Computed values

compound; space group; system; method; remark; result; experiment
La3Bi2Se; Immm; on the lattice of La3Bi2Te; HSE06 hybrid DFT; -; density of states within about 0.2 eV of the Fermi level 0.304 states/eV per atom; -
B1 Mg1 N2 Na1; I-4m2; -; DFT (PBEsol); without LO-TO splitting; highest zone-center phonon 1682 cm⁻¹; -
As2 P9 Sb1; P1; -; r²SCAN+D3(BJ); -; "density of states within about 0.4 eV of the Fermi level 0.186 states/eV per atom; highest zone-centre vibration of the computed cell 433.7 cm⁻¹"; -
Bi2 Cd1 N4 Si1; I-42m; at 10 GPa; DFT (PBEsol); -; volume 14.8 Å³ per atom; -
Hf4 In1 Nb4 Zn1; Cmmm; -; HSE06 hybrid DFT; -; volume 19.7 Å³ per atom; -
Br4 In1 Rb1 Tl2; P2/m; -; r2SCAN meta-GGA; doubtful; hole mass (harmonic mean over directions) 0.402 m_e; -
chalcopyrite CuGaSe2; -; biaxially strained by +0.5% in the (100) plane; DFT (PBEsol); -; volume 21.6 Å³ per atom; unstrained CuGaSe2 (I-42d): volume 21.76 Å³/atom (293 K, diffraction)
ordered Mg0.5Zn0.5Te; Pmc21; -; r²SCAN+D3(BJ)-ATM; -; volume 30.7 Å³ per atom; -
InAuI2; C2/m; +1% uniaxial strain along [100]; HSE06 hybrid DFT; -; calculated band gap 1.26 eV; -
As1 Au1 Ge1; R3m; constrained to the AuSiAs lattice; HSE06 hybrid DFT; -; calculated smallest direct gap 1.988 eV; -
K2PbSe2; P-3m1; -; DFT (PBEsol); -; bulk modulus 26 GPa; -
Br1 Cs1 F6; R-3m; biaxially strained by +2.25% in the (11-20) plane; DFT (PBEsol); -; volume 19.9 Å³ per atom; unstrained Br1 Cs1 F6 (R-3): volume 17.48 Å³/atom (diffraction)
AlS; P63/mmc; -; rVV10; -; lowest optical phonon at the zone centre (negative if imaginary) 26.88 cm⁻¹; -
GePbSi2C3Sn; Cm; -; DFT (PBEsol); -; lowest optical phonon at the zone centre (negative if imaginary) 94.43 cm⁻¹; -
Cu1 Se2 Y1; Pnma; -; PET-OMat-S (machine-learned potential); -; bulk modulus 55 GPa; -
ordered Ba1.5Sr0.5ZnPSb; Pm; constrained to the Ba3SrZn2As2Sb2 lattice; r2SCAN meta-GGA; without LO-TO splitting; highest zone-center phonon 344 cm⁻¹; -
ordered Mg0.5Zn0.5S; Pna21; -; r2SCAN meta-GGA; -; "lattice constant a 6.775 Å; lattice constant b 7.841 Å; lattice constant c 6.362 Å; density 3.023 g/cm³; mean distance to the nearest neighbour 2.364 Å; shortest distance from Mg to its first shell of neighbours 2.439 Å"; -
Cu1 Ge1; P63/mmc; -; MS2; -; volume 15.0 Å³ per atom; -
Hf1 Nb1 Te6 Zr1; P3m1; biaxially strained by +0.8% in the (0001) plane; rVV10; -; "density of states within about 0.2 eV of the Fermi level 0.504 states/eV per atom; energy relative to the unstrained cell 0.825 meV/atom; mean in-plane stress, positive in tension 0.633 GPa"; -
Hg1 Pb5 Te6; C2/m; -; PET-MAD-S 1.6 (machine-learned potential); -; volume 34.1 Å³ per atom; -
Mg4CdZnO6; P-3m1; -; PET-OMat-S (machine-learned potential); -; bulk modulus 144 GPa; -
ordered Mg0.5Cd0.5Se0.5Te0.5; R3m; -; PET-OMat-S (machine-learned potential); -; volume 31.6 Å³ per atom; -
Cu1 Fe1 I4; I-4; -; rev-vdW-DF2; not the ground state; largest spin moment on one atom 3.444 μB; -
Ni1 Ru1 Ta1 W1; Pmmm; -; AM05; -; "density of states within about 0.2 eV of the Fermi level 0.696 states/eV per atom; mean Fermi velocity 5.026 10⁵ m/s; Drude plasma energy (mean over directions) 6.532 eV; resistivity times mean free path, ρλ (mean over directions) 7.145 10⁻¹⁶ Ω m²"; -
Ir2 O8 Ta1 V1; Immm; biaxially strained by -1% in the (001) plane; DFT (PBEsol); -; "density of states within about 0.4 eV of the Fermi level 0.391 states/eV per atom; spin polarisation near the Fermi level 26.92 %; largest spin moment on one atom 0.802 μB; energy relative to the unstrained cell 4.664 meV/atom; mean in-plane stress, positive in tension -7.230 GPa"; -
Cr1 Ge4; Im-3m; -; DFT-LDA; without LO-TO splitting; highest zone-center phonon 340 cm⁻¹; -
GaAlNSb; P3m1; -; SevenNet-l3i5 (machine-learned potential); without LO-TO splitting; highest zone-center phonon 612 cm⁻¹; -
Al1 C2 K1 O6; R-3; -; DFT (PBEsol); -; "lowest optical phonon at the zone centre (negative if imaginary) 125.3 cm⁻¹; mean electronic relative permittivity 2.605; mean lattice thermal conductivity at 300 K 4.876 W/(m K); lattice thermal conductivity across the c axis at 300 K 6.483 W/(m K); lattice thermal conductivity along the c axis at 300 K 1.664 W/(m K); mean lattice thermal conductivity at 300 K with a single isotope of each element 4.901 W/(m K)"; -
RuTeSe; Pmn21; -; r²SCAN50; -; calculated band gap 3.64 eV; -
Cl6 Cr1 Mg1; R-3; -; HSE06 hybrid DFT; -; spin polarisation near the Fermi level 99.96 %; -
TiMoRu; P4/nmm; -; HSE12s; -; calculated band gap 0.00 eV; -
Al2 As5 B2 Ga1; R3m; -; DFT (PBEsol); -; formation energy -0.05 eV per atom; -